Calculated properties

Within SevenNet-0 (machine-learned potential), rhombohedral Sc4RhNi2Zn (R-3m) is found to have a frequency of the lowest Γ-point optical mode (negative values denote imaginary frequencies) of 55.24 cm-1. BaSrZrTiO6 (F-43m) (+4.5% uniaxial strain along [001]) was studied in PET-OMAD-S (machine-learned potential), where its volume per atom equals 13.5 Å3/atom. LuCrB4 (Cmmm) was studied in OFR2, where its volume per atom equals 9.3 Å3/atom. Within rev-vdW-DF2, orthorhombic NbWMo2Te8 (Pmm2) is found to have a heat of formation of -0.25 eV/atom. Within r2SCAN, hexagonal Cs6AgAuS2 (P-6m2) is found to have a heat of formation of -0.65 eV/atom. hexagonal TiS (P-6m2) (at 4 GPa) was studied in LAK, where its volume per atom equals 14.9 Å3/atom. Experimentally, TiS (R-3m) at ambient pressure has a volume of 14.86 Å³/atom (diffraction). Within PBEsol, orthorhombic In2Te (Fmm2) is found to have a density of states within about 0.2 eV of the Fermi energy of 0.374 states/eV per atom and an avg. Fermi velocity vF of 7.702 10⁵ m/s. HgCd6Se5Te2 (R3m) was studied in HSE06, where its volume per atom equals 30.8 Å3/atom. orthorhombic SrPbHf2O6 (Imm2) (biaxially strained by +1.5% in the (100) plane) was studied in PBEsol, where its photon energy at which the absorption coefficient reaches 10 μm⁻¹ equals 3.884 eV, its spectral reflectance at 589 nm equals 18.02 %, its refractive index n (λ = 589 nm) equals 2.475, its extinction coefficient k at 589 nm equals 0.000, its refractive index n (λ = 193 nm) equals 2.102 and its extinction coefficient k at 193 nm equals 1.895. V6PdPt (Pm-3) was studied in PBEsol, where its volume per atom equals 13.4 Å3/atom. trigonal Rb2LiCrH6 (P-3m1) was studied in CAM-B3LYP, where its net magnetization equals 0.30 μB/atom. trigonal SrScNi2Ga2 (P-3m1) was studied in PBEsol, where its heat of formation equals -0.52 eV/atom. Within CAM-B3LYP, RuIn3 (P42/mnm) (+3% biaxial strain in the (110) plane, other dimensions held) is found to have a computed band gap of 2.67 eV. tetragonal SnCd2S2Se (I4mm) (biaxially strained by +0.75% in the (110) plane) was studied in r2SCAN, where its density of states within about 0.2 eV of the Fermi energy equals 0.119 states/eV per atom, its strain energy per atom equals 0.848 meV atom⁻¹ and its average in-plane normal stress (+ tensile, − compressive) equals 0.948 GPa. rhombohedral Sc2InGaO6 (R3) (+0.75% [11-20] uniaxial strain) was studied in MACE-MPA-0 (machine-learned potential), where its volume per atom equals 11.8 Å3/atom. Within PBEsol, cubic FeIrCuZn (F-43m) (remark: doubtful: the average over energy may be far from the value at the Fermi level itself, and can even change the other way) is found to have a density of states within about 0.2 eV of the Fermi energy of 0.747 states/eV per atom.